DFT results

## CaHg, (110) thin film, approx. thickness 10 Å, Cd instead of the outermost Hg
WC results
calculated E_gap: 0.00 eV

## CdGa2HfO6(10-10) surface [No. 164], thickness t = 8.9 Å
r2SCAN results
calculated E_gap: 1.89 eV

## YRu2Ge2 [No. 139]
r2SCAN results
calculated E_gap: 0.00 eV

## Fe3Al2B2 [Cmmm], (100) surface, 7.2 Å film
HSE06 results
calculated E_gap: 0.00 eV

## NiIn2(010) surface [No. 70], thickness t = 11.7 Å
HSE12 results
calculated E_gap: 0.00 eV

## PtNi3(100) surface [No. 139], thickness t = 5.4 Å
PBEsol+DMFT results
calculated E_gap: 0.00 eV

## WPd12(001) surface [No. 204], thickness t = 11.0 Å
vdW-DF3-opt2 results
calculated E_gap: 0.00 eV

## beta-ruthenium tetraphosphide
B3LYP results
calculated E_gap: 2.44 eV
lab value: band gap = 0.64 eV (h, triclinic, powder, 400 to 550 K, thermal gap, twice the resistivity activation energy, resistivity vs temperature)

## Ba4LaO5(100) surface [No. 79], thickness t = 4.3 Å
HSEsol results
calculated E_gap: 0.00 eV

## SrCu3Si2(10-10) surface [No. 194], thickness t = 7.0 Å
HSE06 results
calculated E_gap: 0.00 eV

## In3Al3S2Te4 [No. 8]
HSEsol results
calculated E_gap: 1.93 eV

## Ta2W4Mo [No. 8]
r2SCAN results
calculated E_gap: 0.00 eV

## Ag2HgGeTe3S [No. 1]
PBE0 results
calculated E_gap: 1.46 eV

## Pd3Au8 [No. 12]
HISS results
calculated E_gap: 0.00 eV

## KNaTeBr6(11-20) surface [No. 149], thickness t = 11.0 Å
HSE06 results
calculated E_gap: 1.85 eV

## TiV2(110) surface [No. 139], thickness t = 8.6 Å
BEEF-vdW results
calculated E_gap: 0.00 eV

## CsCNSe [No. 62]
HSE06 results
calculated E_gap: 4.81 eV

## TaCo2Te3 [No. 11], free-standing 2D crystal, 2L
SOGGA results
calculated E_gap: 0.00 eV

## plutonium oxybromide (PuOBr) [No. 129], (100) face, thickness t = 8.1 Å
HSEsol results
remark: doubtful
calculated E_gap: 2.66 eV

## cadmium metastannate (CdSnO3) [No. 62]
HSE03 results
calculated E_gap: 2.38 eV
lab value: band gap = 3.0 eV (powder)

## zinc telluride (ZnTe) [No. 166]
HISS results
calculated E_gap: 1.91 eV
lab value: ZnTe (F-43m): band gap = 2.2 eV (approximate)

## CdSnAt4 [No. 11]
HSE06 results
calculated E_gap: 1.58 eV

## HfNbAg2Ge4 [No. 74]
r2SCAN results
calculated E_gap: 0.00 eV

## Cd2Hg2STe3(010) surface [No. 8], thickness t = 6.7 Å
PBEsol results
calculated E_gap: 1.02 eV